CAM-B3LYP+SOC run on monoclinic In₂S₃ in C2/m, +1% equibiaxial strain in (001) finished: calculated lowest direct band-gap energy E_dir = 4.383 eV; vs observed: unstrained In2S3 (β, tetragonal, spinel type, I41/amd): smallest direct gap = 2.03 eV
DFT (r2SCAN) run on orthorhombic CdZnSe₂ in Pmc2₁ (remark: without LO-TO splitting) finished: highest optical phonon frequency at Γ = 214 cm⁻¹
DFT (r2SCAN) run on cubic La₃SnO in Pm3̄m, -0.8% equibiaxial strain in (001) (remark: without LO-TO splitting) finished: highest optical phonon frequency at Γ = 354 cm⁻¹
LDA+SOC run on tetragonal Ta₃Nb₂Au in P4/mmm finished: electronic density of states near the Fermi level (within about 0.2 eV) = 0.952 states/eV per atom
PBEsol+D3(BJ) run on CuAlF6 in R-3 (remark: doubtful) finished: hole effective mass mh* harmonically averaged over directions = 4.452 m_0
DFT (r2SCAN) run on rhombohedral RbScTe₂ in R3̄m, uniaxial strain ∥ [11̄00]: -0.5% finished: strain energy = 0.126 meV per atom, tension-positive uniaxial stress = -0.236 GPa
DFT-PBEsol run on monoclinic Ca₃Ga₂As₄ in C2/c, using the Ca₃Ga₂P₄ cell parameters (remark: doubtful) finished: εs = 19.7
SevenNet-0+D3(BJ) (machine-learned potential) run on tetragonal LaScNb₂O₈ in I4̄ finished: ΔHf = -3.07 eV atom⁻¹
DFT (r2SCAN) run on monoclinic Ca₅AsP₇ in Cm finished: electron effective mass = 0.48 m_0
TPSS run on tetragonal Hf₄RhCd in P4/mmm finished: ΔHf = -0.36 eV atom⁻¹
hybrid DFT (HSE06) run on tetragonal LaAgSi in I4₁md, +1.2% equibiaxial strain in (001) (remark: without LO-TO splitting) finished: highest optical phonon frequency at Γ = 290 cm⁻¹
hybrid DFT (HSE06) run on orthorhombic Ba₂Ta₂O₇ in Imma (remark: without LO-TO splitting) finished: highest optical phonon frequency at Γ = 859 cm⁻¹
DFT-PBEsol run on tetragonal Pb₅C₄Ge in I4̄m2, -0.5% equibiaxial strain in (001) (remark: without LO-TO splitting) finished: highest optical phonon frequency at Γ = 514 cm⁻¹
PET-MAD-S 1.6 (machine-learned potential) run on monoclinic Ca₂CN₂BrI in Cm finished: min. optical phonon freq. at Γ (imag. as negative) = 63.69 cm⁻¹
DFT-PBEsol run on orthorhombic Hf₆Mn₃Ni₂Ir in Immm finished: ΔHf = -0.40 eV atom⁻¹
SevenNet-0 (machine-learned potential) run on hexagonal ScSe in P6₃mc (remark: doubtful: it relaxed to a cell whose proportions differ from the given one's by over 8%) finished: cell volume per atom = 27.0 Å^3/atom; vs observed: ScSe (Fm-3m): volume = 20.09 Å³/atom (diffraction)
hybrid DFT (HSE06) run on Cs2LiInCl6 in P-3m1, -0.75% uniaxial strain along [1-100] finished: calculated lowest direct band-gap energy E_dir = 5.099 eV, strain energy = 0.109 meV per atom, tension-positive uniaxial stress = -0.159 GPa
r2SCAN+D3(BJ) run on In3Te4 in R-3m, +1.5% uniaxial strain along [1-100] (remark: without LO-TO splitting) finished: highest optical phonon frequency at Γ = 157 cm⁻¹
DFT (r2SCAN) run on triclinic CsSiSe₃ in P1̄ (remark: without LO-TO splitting) finished: highest optical phonon frequency at Γ = 485 cm⁻¹
DFT-PBEsol run on triclinic Ca₄Sn₆AlZn in P1 finished: cell volume per atom = 25.6 Å^3/atom
DFT (r2SCAN) run on tetragonal Mg₂CdHgSe₄ in I4̄ finished: lattice parameter a = 6.039 Å, cell parameter along the c axis = 12.13 Å, ρ_calc = 5.084 g/cm³, average nearest-neighbor distance = 2.595 Å
hybrid DFT (HSE06) run on ilmenite ZnSnO₃ finished: min. optical phonon freq. at Γ (imag. as negative) = 115.5 cm⁻¹
LAK run on tetragonal AuSb in I4/mmm (remark: doubtful: it includes the strain energy of another functional's geometry) finished: ΔHf = 0.05 eV atom⁻¹
DFT (LDA) run on cubic Ru₂Si in Fm3̄m finished: cell volume per atom = 14.1 Å^3/atom
DFT (r2SCAN) run on rhombohedral AuSn₂ in R3̄m finished: ΔHf = -0.03 eV atom⁻¹; vs observed: AuSn2 (ε, orthorhombic, Pbca): formation enthalpy = -42.5 kJ/mol
hybrid DFT (HSE06) run on monoclinic NaLiZrSe₃ in C2/m, +0.8% equibiaxial strain in (001) finished: lattice parameter a = 6.915 Å, b-axis length = 11.77 Å, cell parameter along the c axis = 7.037 Å, ρ_calc = 4.374 g/cm³, average nearest-neighbor distance = 2.741 Å, shortest bond length from Se to its first coordination sphere = 2.692 Å
DFT-PBEsol run on tetragonal RbLiCaTe₂ in I4̄m2 finished: min. optical phonon freq. at Γ (imag. as negative) = 35.09 cm⁻¹, average high-frequency dielectric constant = 4.618, direction-averaged n(0) = 2.149, ne − no = -0.023
DFT-PBEsol run on rhombohedral Sc₃Al₂N₅ in R3̄m finished: min. optical phonon freq. at Γ (imag. as negative) = 121.8 cm⁻¹
GAM run on Sb in P4/mmm finished: cell volume per atom = 31.7 Å^3/atom; vs observed: Sb (R-3m): volume = 30.21 Å³/atom (299 K, diffraction)
DFT (r2SCAN) run on thortveitite (Sc2Si2O7) in C2/m finished: G_Hill = 78.22 GPa, Hill Young's modulus EH = 203.8 GPa, Poisson's ratio (Voigt–Reuss–Hill average) = 0.303, longitudinal sound velocity vl (polycrystalline) = 9.063 km/s, polycrystalline transverse sound velocity = 4.819 km/s, θD from the mean sound velocity = 708.9 K; vs observed: Young's modulus = 229 GPa (beta (type C), ceramic, 300 K, nanoindentation)
DFT (LDA) run on monoclinic TiAg₂Al₃ in Pm finished: ΔHf = -0.21 eV atom⁻¹
hybrid DFT (HSE06) run on CsRbH2S2 in Pm finished: lattice parameter a = 4.791 Å, b-axis length = 5.297 Å, cell parameter along the c axis = 7.162 Å, ρ_calc = 2.647 g/cm³, average nearest-neighbor distance = 1.957 Å, conventional unit-cell parameter β = 100.9 °